DFT results

revPBE+D3(BJ) gives ordered Mg0.4Zn0.6O (space group Imm2) (+3.6% biaxial strain parallel to (010)) a theoretical energy gap of 1.4 eV. When Mg0.4Zn0.6O (alloy, wurtzite, P63mc) is measured, the optical gap is 4.35 eV (film, 298 K, direct-gap plot, excitonic edge, barrier layer, optical transmittance).
PBE predicts that Ga1 In1 Lu2 O6 (space group R3) has a theoretical energy gap of 2.4 eV.
LDA predicts that Mo4SSe5Te2 (space group P3m1) (P3m1 order with 15% unlike pairs) has a theoretical energy gap of 0.2 eV.
HSE06@PBE gives LiTaO3 (space group Cmcm) a theoretical energy gap of 5.6 eV. In experiments on LiTaO3 (R3c), the band gap is 4.7 eV.
HSE06@PBE gives Ga2TeSe (space group P3m1) (+1.6% biaxial strain in the (0001) plane, other dimensions held) a theoretical energy gap of 0.7 eV. In experiments on GaTe0.5Se0.5 (alloy, monoclinic, C2/m), the band gap is 1.8 eV (nanostructure, photoluminescence).
HSEsol predicts that ordered Hf0.25Ti0.75O2 (space group Pm) has a theoretical energy gap of 4.5 eV.
GW (G₀W₀@PBE) gives ordered MoSe1.5Te0.5 (space group P3m1) a theoretical energy gap of 0.9 eV. Experimentally, MoSe1.5Te0.5 (alloy, P63/mmc) has an optical gap of 1.42 eV (1 layer, photoluminescence peak).
GW (G₀W₀@PBE) predicts that Ga2 In1 P3 (space group Cm) has a theoretical energy gap of 1.8 eV.
HSEsol+SOC gives ScBN2 (space group R3m) a theoretical energy gap of 3.6 eV.
PBE0@PBE predicts that Cs2ClBr (space group P4mm) (-0.5% biaxial strain in the (001) plane) has a theoretical energy gap of 6.3 eV.
HSE06@PBE predicts that CdI2-type hafnium disulfide ((0001) biaxial strain, ε_∥ = +1.6%, ε_⊥ = 0) has a theoretical energy gap of 1.9 eV. In the lab, HfS2 (P-3m1) shows a band gap of 1.96 eV (n-type).
BLYP gives platinum (+1.2% biaxial strain parallel to (111)) a theoretical energy gap of 0.0 eV. When unstrained Pt (Fm-3m) is measured, the band gap is 0 eV (a metal, no gap).
HSE06@PBE predicts that Br5 Cl1 Rb6 (space group C2/m) (-0.5% biaxial strain parallel to (100)) has a theoretical energy gap of 5.3 eV.
GW (G₀W₀@PBE) predicts that Al1 B1 N1 P1 (space group P3m1) (+2% biaxial strain parallel to (0001)) has a theoretical energy gap of 2.2 eV.
vdW-DF-C09 predicts that Ga4 N1 (space group Pm-3m) (keeping the Fe4N lattice) has a theoretical energy gap of 0.0 eV.
HSE06 predicts that Nb1 O5 Ta1 (space group Pm) has a theoretical energy gap of 3.1 eV.
HSE06 predicts that Al1 In1 O4 Zn1 (space group Imma) has a theoretical energy gap of 3.9 eV.
vdW-DF2 gives Mg1 O3 Zn2 (space group Imm2) (-1.2% axial strain in the [001] direction) a theoretical energy gap of 1.6 eV. Experiment gives Mg1 O3 Zn2 (alloy, P63mc) a band gap of 3.99 eV (film, optical transmission).
r2SCAN gives Ge1 O7 Si1 Y2 (space group Cm) (+2% axial strain in the [001] direction) a theoretical energy gap of 5.2 eV.
PBE0@PBE gives ordered In1.5Al0.5O3 (space group R3) (+1.5% axial strain in the [1-100] direction) a theoretical energy gap of 4.0 eV.
r2SCAN gives aluminum antimonide (+1.5% axial strain in the [001] direction) a theoretical energy gap of 1.4 eV. As measured, unstrained AlSb (F-43m) has a band gap of 1.62 eV (300 K).
HSE06@PBE gives As1 Ga3 P2 (space group Cc) ((001) biaxial strain, ε_∥ = -3%, ε_⊥ = 0) a theoretical energy gap of 1.9 eV.
LDA predicts that Hf5 Nb3 (space group Pm) (under an applied pressure of 20 GPa) has a theoretical energy gap of 0.0 eV.
mBJ predicts that ordered GaTe0.5S0.5 (space group Ima2) has a theoretical energy gap of 0.3 eV.
rSCAN predicts that Mo1 P4 Ta2 W1 (space group P3m1) has a theoretical energy gap of 0.0 eV.
GW (G₀W₀@PBE) gives calcium chloride (space group Fm-3m) a theoretical energy gap of 7.4 eV. Measurements on CaCl2 (Pnnm) find a band gap of 10.5 eV (single crystal, XPS and quantum yield).
r2SCAN predicts that Al3 C4 Hf2 (space group P63/mmc) ([0001]–[1-100] shear strain: +1.8%) has a theoretical energy gap of 0.0 eV.
WC gives Ag3 Li1 O2 (space group Ibam) a theoretical energy gap of 0.8 eV.
GW (G₀W₀@PBE) gives B1 calcium sulfide (-1.2% biaxial strain parallel to (111)) a theoretical energy gap of 4.1 eV. Experiment gives unstrained CaS (Fm-3m) a band gap of 4.4 eV.
LAK predicts that Ga2 H2 Sr1 (space group P-3m1) has a theoretical energy gap of 0.0 eV.
PBE0 predicts that hexagonal LaBr3 (space group P63/m) has a theoretical energy gap of 5.3 eV. When LaBr3 (P63/m) is measured, the band gap is 5.9 eV.
WC predicts that ordered SnS0.5Se0.5 (space group P4/mmm) (+1.6% axial strain in the [100] direction) has a theoretical energy gap of 0.0 eV.